DFT results

Within r2SCAN meta-GGA, V2NiCu (Pm) is found to have a density of 7.68 g/cm³, an energy above competing phases of 49 meV/atom, a cohesive energy of 4.56 eV/atom and a states at Fermi level of 0.76 per eV per atom.
Within r2SCAN meta-GGA, SrMnRuO5 (#5) is found to have a volume of 13 Å³/atom.
χ-WCo3 was studied in r2SCAN meta-GGA, where its shear modulus equals 133 GPa and its Young's modulus equals 340 GPa.
BaHfAg4 (#10) (NM calculation) was studied in r2SCAN meta-GGA, where its formation energy equals -0.2 eV/atom.
α-Zr (P63/mmc) was studied in r2SCAN meta-GGA, where its bulk modulus equals 95 GPa. In experiments on it, the bulk modulus is 95.3 GPa (polycrystal, ultrasonic interferometry).
Within r2SCAN+U, MgV2O4 (#88) is found to have a net magnetic moment of 0.0 μB/atom.
the (100) CuAu-I-type Ga2SbAs surface was studied in r2SCAN+rVV10, where its surface energy equals 0.7 J/m2.
Within r2SCAN meta-GGA, the (203) Li2VN2 surface (#137) is found to have a surface energy of 0.6 J/m2.
Within r2SCAN+rVV10, SrInRuO5 (P212121) is found to have a net magnetic moment of 0.0 μB/atom.
GeTeSe (#14) was studied in r2SCAN+rVV10, where its volume equals 30 Å³/atom.
MnRhSi (#62) was studied in r2SCAN meta-GGA, where its formation energy equals -0.7 eV/atom.
Within r2SCAN meta-GGA, LaFe5P3 (#99) is found to have a bulk modulus of 100 GPa.
PbInTiS4 (#62) was studied in r2SCAN meta-GGA, where its volume equals 21 Å³/atom.
Mg6CoRu3 (#155) was studied in r2SCAN meta-GGA, where its net magnetic moment equals 0.0 μB/atom.
Within r2SCAN meta-GGA, Ba3RhAs3 (#63) is found to have a formation energy of -1.0 eV/atom.
SrCuZnF7 (Imma) was studied in r2SCAN meta-GGA, where its formation energy equals -2.7 eV/atom.
TaIrCu (Pnma) was studied in a learned potential, on a structure that the potential relaxed and DFT didn't, where its volume by a learned potential, on a structure that it relaxed and DFT didn't equals 14.70 Å³ per atom, its formation energy by a learned potential, on a structure that it relaxed and DFT didn't equals -0.324 eV per atom and its energy above rivals by a learned potential, on a structure that it relaxed and DFT didn't equals 88 meV per atom.
Lu6CdSnO12 (#146) was studied in G0W0 from r2SCAN, before the exciton, where its calculated band gap by G0W0, before the exciton equals 5.33 eV.
Be3B2C (#62) (element: B) was studied in GIPAW in r2SCAN-L, on the structure from r2SCAN, where its largest span of ¹¹B's shielding equals 30.4 ppm.
Within r2SCAN+rVV10, Sr2YBiSe5 (#62) is found to have a density of 5.50 g/cm³, an energy above competing phases of 38 meV/atom and a cohesive energy of 4.47 eV/atom.
Within r2SCAN+rVV10, Tl3SrBiTe4 (#8) is found to have a bulk modulus of 20 GPa.
Within r2SCAN meta-GGA, Ir(NO2)3 (#148) is found to have a calculated band gap of 2.1 eV.
Gd3O4 (P21/c) was studied in r2SCAN meta-GGA, where its formation energy equals -3.5 eV/atom.
Within r2SCAN+rVV10, the (100) surface of Zn2SbAs (P212121) is found to have a surface energy of 0.6 J/m2.
beryllium oxide (#205) was studied in HSE06 hybrid DFT, where its calculated band gap equals 7.5 eV. As measured, BeO (P63mc) has a band gap of 10.6 eV.
the (001) Ti3Ir8Ga surface (#123) was studied in r2SCAN meta-GGA, where its work function equals 3.9 eV.
Mn2Sc2Se5 (C2/m) was studied in r2SCAN+rVV10, where its volume equals 22 Å³/atom.
Within r2SCAN meta-GGA, Co2Rh (#139) is found to have a volume of 12 Å³/atom.
Cs7KTl4Mn4Br12Cl12 (#8) was studied in HSE06 hybrid DFT, where its calculated band gap equals 0.7 eV.
CaTi2O4 (#63) was studied in HSE06 hybrid DFT, where its net magnetic moment equals 0.0 μB/atom.
the (114) MnGa surface (#141) was studied in r2SCAN meta-GGA, where its surface energy equals 1.4 J/m2.
K2Cu3O4 (#12) was studied in r2SCANh, where its calculated band gap equals 2.0 eV.